{"formula": "ReSTe", "sg": "P6_3mc, no. 186", "xc": "PBE+D3(BJ)", "average DOS within approximately ±0.2 eV of the Fermi level [states/eV per atom]": 0.777, "Hill-averaged shear modulus GH [GPa]": 33.89, "Young's modulus (Voigt–Reuss–Hill average) [GPa]": 85.15, "elastic constant C11 [GPa]": 144.1, "elastic constant C12 [GPa]": 27.90, "elastic constant C13 [GPa]": 34.28}
{"formula": "Co5Cu", "sg": "P-3m1, no. 164", "case": "biaxially strained by +1.6% in the (0001) plane, cell otherwise fixed", "xc": "MACE-MPA-0 (machine-learned potential)", "total energy per atom referenced to zero strain [meV per atom]": 7.701, "average of the two in-plane principal stresses (tension taken as positive) [GPa]": 6.607}
{"formula": "ordered Sn0.4Si0.6", "sg": "Cm, no. 8", "xc": "SevenNet-0 (machine-learned potential)", "frequency of the lowest Γ-point optical mode (negative values denote imaginary frequencies) [cm⁻¹]": 51.60}
{"formula": "Ge3Si7", "sg": "R3m", "case": "-1.6% biaxial strain in the (010) plane", "xc": "GFN1-xTB (tight binding)", "atomic volume [Å3/atom]": 22}
{"formula": "ordered Mg0.125Zn0.875Te", "sg": "Pm, no. 6", "case": "uniaxial ε_[100] = +2.4%, ε⊥ = 0", "xc": "GGA-PBEsol", "electron effective mass [m0]": 0.09}
{"formula": "Li4SrSe2I2", "sg": "P4/mmm", "xc": "GGA-PBEsol", "atomic volume [Å3/atom]": 27}
{"formula": "Mn6SnBi", "sg": "P-6m2", "case": "-3% biaxial strain in the (11-20) plane, other dimensions held", "xc": "DFT-LDA", "total magnetic moment per atom [μB/atom]": 1.3}
{"formula": "Bi2RuFeO6", "sg": "R3", "case": "+2.4% uniaxial strain along [0001]", "xc": "MACE-MPA-0 (machine-learned potential)", "atomic volume [Å3/atom]": 13}
{"formula": "ordered In0.25Ga0.75N", "sg": "P3m1, no. 156", "experiment": "In0.25Ga0.75N (alloy, wurtzite, P63mc): band gap 2.71 eV (film, spectroscopic ellipsometry)", "xc": "GW (G0W0@PBE)", "calculated minimum direct energy gap [eV]": 1.488}
{"formula": "Cd6HgTe7", "sg": "R3m, no. 160", "case": "uniaxial strain ∥ [0001]: -3%", "xc": "GGA-PBE", "atomic volume [Å3/atom]": 36}
{"formula": "cubic GaN", "experiment": "highest zone-centre phonon 552 cm⁻¹", "xc": "r²SCAN+D4", "remark": "without LO-TO splitting", "highest Γ-point phonon frequency [cm⁻¹]": 559}
{"formula": "ordered Ta0.75Nb0.25Ni2", "sg": "P3m1, no. 156", "xc": "PET-MAD-S 1.6 (machine-learned potential)", "atomic volume [Å3/atom]": 13}
{"formula": "CuSnO2", "sg": "P4mm, no. 99", "case": "+1.5% (001) biaxial strain", "xc": "rev-vdW-DF2", "total energy per atom referenced to zero strain [meV per atom]": 4.463, "average of the two in-plane principal stresses (tension taken as positive) [GPa]": 2.960}
{"formula": "Hf2SnGeO8", "sg": "Cmmm", "case": "+1.5% biaxial strain in the (010) plane, other dimensions held", "xc": "r2SCAN meta-GGA", "electron effective mass [m0]": 0.34}
{"formula": "GeSi3", "sg": "P3m1", "xc": "MACE-MPA-0 (machine-learned potential)", "Hill-averaged shear modulus GH [GPa]": 49.74, "Young's modulus (Voigt–Reuss–Hill average) [GPa]": 124.0, "elastic constant C11 [GPa]": 149.8, "elastic constant C12 [GPa]": 55.07, "elastic constant C13 [GPa]": 33.62, "elastic constant C33 [GPa]": 189.5}
{"formula": "La2FeAlO6", "sg": "P4/mmm, no. 123", "case": "under an applied pressure of 5 GPa", "xc": "GGA-PBE", "remark": "doubtful", "total magnetic moment per atom [μB/atom]": 0.2}